We ran PBE+D3(BJ) on GaCdInO4 [R3m] (at 7.5 GPa) and found that its mean electron mass is 0.18 electron masses.
We ran GGA-PBEsol on KSn2Cl5 [I4/mcm] (at 4 GPa) and found that its calculated band gap is 2.6 eV.
We ran GGA-PBE on NiSi [Pmmn] and found that its density of states at the Fermi level is 0.267 states/eV per atom and its mean Fermi velocity is 5.749 10⁵ m/s.
We ran optB88-vdW on Au [Fm-3m] and found that its elastic constant C44 is 27.19 GPa. Experimentally, it has a C44 of 41.5 GPa (fcc, single crystal, 298 K, adiabatic).
When Th2N2Te [I4/mmm] is calculated with DFT-LDA, the static permittivity is 30.
We ran GGA-PBEsol on HfZr2NbO8 [P-4m2] (+3% uniaxial strain along [100]) and found that its lattice constant c is 10.19 Å, its density is 7.363 g/cm³, its mean distance to the nearest neighbour is 2.063 Å, its shortest distance from Nb to its first shell of neighbours is 2.025 Å, its longest distance from Nb to its first shell of neighbours is 2.074 Å and its mean transverse strain is -0.907 %.
We ran AM05 on Mg4Te3S [Cm] and found that its hole mass (harmonic mean over directions) is 0.510 m_e.
We ran PET-OMAD-S (machine-learned potential) on TiMoRu2 [P4/mmm] (+1% uniaxial strain along [001]) and found that its energy relative to the unstrained cell is 0.943 meV/atom and its uniaxial stress, positive in tension is 2.082 GPa.
We ran MACE-MPA-0 (machine-learned potential) on CsS2O6 [Fd-3m] and found that its volume is 11 Å³ per atom.
When La2YAl3O9 [Cmmm] (+2.4% biaxial strain in the (001) plane) is calculated with HSE06@PBE, the calculated smallest direct gap is 4.942 eV.
We ran GGA-PBE on CaVSi2 [Pnma] and found that its largest spin moment on one atom is 0.000 μB.
When W2MoVS8 [Pmm2] is calculated with PBE+D3(BJ), the volume is 17 Å³ per atom.
We ran vdW-DF on chalcopyrite MgSnAs2 [I-42d] and found that its bulk modulus is 39 GPa.
We ran MEAM (force field) on Fe3CoNi [Fmm2] (-3.6% biaxial strain in the (100) plane) and found that its energy relative to the unstrained cell is 3.079 meV/atom and its mean in-plane stress, positive in tension is -0.101 GPa.
We ran PBE+D3(BJ) on Cs2LiGaI6 [P4/mmm] and found that its density of states within about 0.2 eV of the Fermi level is 0.242 states/eV per atom.
We ran GGA-PBE on L10 NiFe [P4/mmm] (started as Cmmm) and found that its volume is 11 Å³ per atom. In experiments on it, the volume is 11.49 Å³/atom (diffraction).
We ran RPBE on CeAg2Si2 [I4/mmm] and found that its calculated band gap is 0.0 eV.
We ran DFT-LDA on Ag2InGaTe4 [C2] and found that its volume is 30 Å³ per atom.
When GeSiO4 [P21] is calculated with r²SCAN (remark: doubtful: it includes the strain energy of another functional's geometry), the energy of formation is -2.4 eV per atom.
We ran HSE on Al3B5N8 [Pm] and found that its calculated band gap is 2.7 eV.
When Ga2B3N3P2 [Cm] is calculated with r²SCAN, the calculated smallest direct gap is 2.255 eV.
We ran SevenNet-0+D3(BJ) (machine-learned potential) on SnSiO4 [P2] (remark: without LO-TO splitting) and found that its top optical phonon is 1030 cm⁻¹.
When ScAg2In [Fm-3m] is calculated with DFT-LDA, the volume is 18 Å³ per atom. Measurements on it find a volume of 18.97 Å³/atom (diffraction).
We ran r²SCAN on SnHf3Ge4 [P-43m] and found that its energy of formation is 0.3 eV per atom.
We ran PBE+D3 on K2IBr [P4/mmm] and found that its volume is 37 Å³ per atom.
We ran HSEsol on VOF3 [P21/c] and found that its calculated smallest direct gap is 5.215 eV.
When Hf2ZrCN2 [Pm] is calculated with SCAN, the density of states within about 0.4 eV of the Fermi level is 0.259 states/eV per atom.
We ran PBE+D3(BJ) on Nb2W2S5TeSe2 [Pm] and found that its volume is 20 Å³ per atom.
We ran PET-MAD-S 1.6 (machine-learned potential) on perovskite LaLuO3 (at 4 GPa) and found that its enthalpy relative to the R-3c structure is -48.53 meV/atom.
We ran GGA-PBE on CaAgCoAs2 [I-4m2] (-1.5% biaxial strain in the (001) plane) and found that its strain normal to the (001) plane is 2.753 %.
When Ga2Al2SbAs3 [Amm2] is calculated with GGA-PBEsol, the volume is 24 Å³ per atom.
When TiO2(B) (-0.8% biaxial strain in the (001) plane) is calculated with GGA-PBE, the volume is 12 Å³ per atom. Measurements on unstrained TiO2 (P42/mnm) find a volume of 10.41 Å³/atom (diffraction).